Formula; Symmetry; Case; Theory; Remark; Result; lab value
Mg24HgZn7O32; Pm-3m, cubic; -; HSE06; -; calculated band gap 3.08 eV; -
MgCdBe2S4; I-4, tetragonal; -; r2SCAN; -; bulk modulus 76 GPa; -
gamma-CuBr; -; -; r2SCAN+rVV10; -; net magnetic moment 0.00 μB per atom; -
VO(AsO4); P4/n, tetragonal; -; r2SCAN+rVV10; -; "density 4.26 g/cm³; energy above competing phases -23 meV/atom; cohesive energy 5.08 eV/atom"; -
Heusler Co2FeSi; -; -; r2SCAN; -; formation energy -0.42 eV per atom; formation enthalpy = -154 kJ/mol (powder, 298 K, high-temperature direct synthesis calorimetry)
BAs3N; P-3, trigonal; -; r2SCAN; -; "density 4.54 g/cm³; energy above competing phases 18 meV/atom; cohesive energy 4.45 eV/atom; states at Fermi level 0.06 per eV per atom"; -
SrV10O15; Cmce, orthorhombic; -; r2SCAN+U; -; volume 10.7 Å³ per atom; volume = 10.29 Å³/atom (diffraction)
BiCu2SbS4; Pmn2_1, orthorhombic; -; HSE06; -; calculated band gap 1.48 eV; -
Zr25Ge6N8Te4; C2/m, monoclinic; -; r2SCAN; -; volume 18.5 Å³ per atom; -
Si32C31; P-42m, tetragonal; -; HSE06; -; formation energy -0.20 eV per atom; -
Ca2Mg2Zn4As2Te3Se2; R3m, rhombohedral; -; r2SCAN; -; electronic permittivity by r2SCAN 7.89; -
ordered Mg0.25Cd0.75Te; I-42m, tetragonal; -; HSE06 with spin-orbit coupling; -; calculated band gap 1.71 eV; -
Si33C31 (0001); P3m1, trigonal; -; r2SCAN; -; surface energy 0.39 J/m²; -
orthorhombic SiS2; Ibam; (010) surface; r2SCAN+rVV10; -; surface energy 0.13 J/m²; -
InGa3(BO3)4; C2/c, monoclinic; -; r2SCAN+rVV10; -; "electrons' distance to the next band at their edge 0.93 eV; holes' least distance to the next band, among the states near their edge 0.00 eV; hole mass in the lightest direction 2.87 mₑ; hole mass in the heaviest direction 16.81 mₑ; distance from the holes' edge to the other spin's 0.00 eV; holes' distance to the next band at their edge 0.22 eV"; -
Zr2SiAsSe2; P2_1/m, monoclinic; -; r2SCAN; -; "shear modulus 56 GPa; Young's modulus 141 GPa"; -
Hf2Ta5Ge2C6; P-3m1; -; r2SCAN+rVV10; with spin-orbit coupling; energy above competing phases 31 meV/atom; -
Cu5TaO6; C2/m, monoclinic; -; r2SCAN+U+rVV10; -; net magnetic moment 0.00 μB per atom; -
ordered Sn0.5Ge0.5O2; Cmmm, orthorhombic; -; HSE06; -; "calculated least direct gap 3.06 eV; calculated band gap with spin-orbit coupling 3.06 eV; density 6.66 g/cm³; energy above competing phases 51 meV/atom"; -
SrCdB2O5; C2/c; -; r2SCAN; -; net magnetic moment 0.00 μB per atom; -
B20 CoSi; P213; dilute Sn solute; r2SCAN; -; "heat of solution of Sn on Si's site 1.77 eV; heat of solution of Sn on Si's site at saturation 1.77 eV; change of volume by one atom of Sn on Si's site 9.7 Å³"; -
Sc8Co2Ru; C2/m; (201) surface, no spin; r2SCAN+rVV10; -; work function 3.02 eV; -
BaYPd3; Immm; -; r2SCAN; -; "density 7.51 g/cm³; energy above competing phases 65 meV/atom; cohesive energy 4.41 eV/atom; states at Fermi level 0.54 per eV per atom"; -
Ca4Ti3O10; Pbca; -; r2SCAN; -; "shear modulus 88 GPa; Young's modulus 223 GPa"; -
Re6RuCN2; P-6m2; -; r2SCAN; -; volume 11.7 Å³ per atom; -
Mg6Zn7InTe7Se7; R3; carriers: electrons; HSE06; -; least vertical distance from the electrons' band to the next, near its edge, in HSE06 without spin-orbit coupling, up to 5 eV 0.76 eV; -
TlAlO3 (121); Pnma, orthorhombic; -; r2SCAN+rVV10; -; "semilocal ionisation energy 6.78 eV; semilocal electron affinity 5.52 eV"; -
FeWO4; Cmmm, orthorhombic; -; r2SCAN+U; -; "largest atomic moment 4.00 μB; magnetisation 0.00 T; lead of parallel spins over the best other order -83 meV per magnetic atom"; FeWO4 (P2/c): ordered moment = 4.75 μB (for Fe, at 30 K, by neutron diffraction, on a powder)
La2Pd12P7 (12-31); P-6, hexagonal; -; r2SCAN+rVV10; -; surface energy 1.19 J/m²; -
Ca4HfN4; I-42m, tetragonal; -; r2SCANh; -; "calculated least direct gap 2.26 eV; calculated band gap with spin-orbit coupling 1.72 eV; density 3.42 g/cm³; energy above competing phases 323 meV/atom"; -
KRhSb; P4/nmm; -; r2SCAN; -; "shear modulus 10 GPa; Young's modulus 25 GPa"; -
Sr19In2Sn19O40; C2, monoclinic; -; HSE06+D3; -; net magnetic moment 0.00 μB per atom; -